DFT results

Compound	Space group	Functional	Remark	Formation enthalpy [eV atom⁻¹]	experimental value
La2RhNiB2N2	P-4m2	LDA	-	-1.24	-
LaCoNiAs2	I-4m2, no. 119	optB86b-vdW	-	-0.78	-
CaCu4Sb2	R-3m, no. 166	HSE06	-	-0.36	-
KRbLaYTe4	P2/m, no. 10	vdW-DF-cx	-	-1.51	-
In4AsBi3	P-43m, no. 215	PBEsol+D3	doubtful: it includes the strain energy of another functional's geometry	0.02	-
TiAgCu	I4mm, no. 107	r2SCAN	-	0.01	-
NaLiS	F-43m, no. 216	HSE06	-	-1.22	-
Co4MnNi3B4	Amm2, no. 38	PBEsol	-	-0.32	-
Ti3NbN4	I4/mmm, no. 139	r2SCAN	-	-1.74	-
MoNiSi2	Cm, no. 8	r2SCAN	-	-0.24	-
GaIn4BAs6	Cm, no. 8	LDA	doubtful: it includes the strain energy of another functional's geometry	-0.04	-
C40 moly disilicide	-	PBEsol	-	-0.58	MoSi2 (I4/mmm): formation enthalpy = -132 kJ/mol (298 K, Knudsen effusion)
Pb3Si4Ge7	R3m, no. 160	HSE06	doubtful: it includes the strain energy of another functional's geometry	0.23	-
InB4N3P2	Cm, no. 8	SOGGA	-	-0.41	-
MoGaB4	P6/mmm, no. 191	HSE06	doubtful: it includes the strain energy of another functional's geometry	0.05	-
ordered Ag2Si0.5Ge0.5Se2.5S0.5	Cm, no. 8	AM05	doubtful: it includes the strain energy of another functional's geometry	-0.17	-
MgZr3N	Pm-3m, no. 221	MS-PBEl	-	-0.71	-
MgNi2P2	I4/mmm, no. 139	r2SCAN	-	-0.59	-
HgSbO2I	P2_1/m, no. 11	rVV10	-	-0.96	-
ZnSiS3	R-3, no. 148	optPBE-vdW	-	-0.64	-
IrNiCuAl	F-43m, no. 216	HSE06	-	-0.45	-
K5AuI2Br2	Cm, no. 8	PBEsol	-	-1.39	-
WNb2AlC2	P3m1, no. 156	WC	doubtful: it includes the strain energy of another functional's geometry	-0.41	-
ScPdCdZn	F-43m	PBEsol	-	-0.46	-
CaTi2O5	Pmmn, no. 59	PBEsol	-	-3.19	-
RbZnSbCl6	P312, no. 149	r2SCAN+rVV10	-	-1.44	-
Hf3SnO8	P-43m, no. 215	r2SCAN	-	-3.35	-
Fr2AuScBr2Cl4	I4/mmm, no. 139	AM05	-	-1.54	-
dolomite-type BaB2TiO6	-	HSE06	-	-2.98	-
K2ZnSnSeTe3	Cm, no. 8	HSE06	-	-0.73	-
ordered PbS0.25Se0.5Te0.25	Pmm2, no. 25	rev-vdW-DF2	-	-0.58	-
W3TeSe8	R-3m, no. 166	r2SCAN+SOC	doubtful: it includes the strain energy of another functional's geometry	-0.06	-